Computed values

Within HSE06, HfPd5 in Cmmm, #65 (remark: without LO-TO splitting) is found to have a highest optical phonon frequency at Γ of 201 cm⁻¹. SnCaSe2 in R-3m, #166 was studied in BEEF-vdW, where its B0 equals 45 GPa. TiP2O6F2 in P-3m1 (-1.5% biaxial strain in the (0001) plane) was studied in SevenNet-l3i5+D3(BJ) (machine-learned potential), where its softest optical mode frequency at q = 0 (negative if unstable) equals -90.82 cm⁻¹. Within PET-MAD-S 1.6 (machine-learned potential), In3B2AsSb4 in R3m is found to have a heat of formation of 0.18 eV/atom. PdSc3O in I4/mcm, #140 was studied in SCAN+rVV10, where its average DOS within approximately ±0.2 eV of the Fermi level equals 0.823 states/eV per atom. Sr4Ba2Se3Te3 in C2/m, #12 was studied in optB88-vdW (remark: doubtful: it includes the strain energy of another functional's geometry), where its heat of formation equals -1.99 eV/atom. Within TPSSh, Ti2PbO5 in Pmmn, #59 is found to have a computed smallest valence-to-conduction band gap at the same k-point of 3.456 eV. Ti5Cu3 in P4/mmm was studied in r2SCAN+rVV10, where its average DOS within approximately ±0.2 eV of the Fermi level equals 0.784 states/eV per atom. CuRuNbMo in P2/m, #10 was studied in PBEsol, where its softest optical mode frequency at q = 0 (negative if unstable) equals 86.58 cm⁻¹. Al3WTi2 in P-3m1, #164 was studied in PBEsol, where its B0 equals 143 GPa. Ca3PI3 in Pmm2 was studied in LDA, where its atomic volume equals 36.9 Å3/atom. Measurements on Ca3PI3 (I4132) find a volume of 33.35 Å³/atom (diffraction). Within PBEsol, ordered BeCd0.25Zn0.75Te2 in P3m1, #156 is found to have a softest optical mode frequency at q = 0 (negative if unstable) of 21.89 cm⁻¹, an average ε∞ of 8.110, a lattice thermal conductivity at 300 K, averaged over x, y and z of 8.925 W/m·K, a 300 K lattice thermal conductivity (LTC) transverse to the c axis of 10.68 W/m·K, a κL,c(300 K) of 5.412 W/m·K and a κl,avg (300 K, no isotope scattering) of 9.527 W/m·K. Within PBEsol, TiVCN in R3m, #160 (at 5 GPa) (remark: without LO-TO splitting) is found to have a highest optical phonon frequency at Γ of 730 cm⁻¹. Within r2SCAN+D3(BJ)-ATM, ordered Zr1.5Ti0.5N2O in Amm2, #38 is found to have an ε(0) of 17.3. Ga2ZnMgBa in I-4m2, #119 (-1% uniaxial strain along [110]) was studied in HSE06, where its softest optical mode frequency at q = 0 (negative if unstable) equals 86.79 cm⁻¹. Within HSE12, CsSrIrH6 in F-43m is found to have a computed smallest valence-to-conduction band gap at the same k-point of 4.654 eV.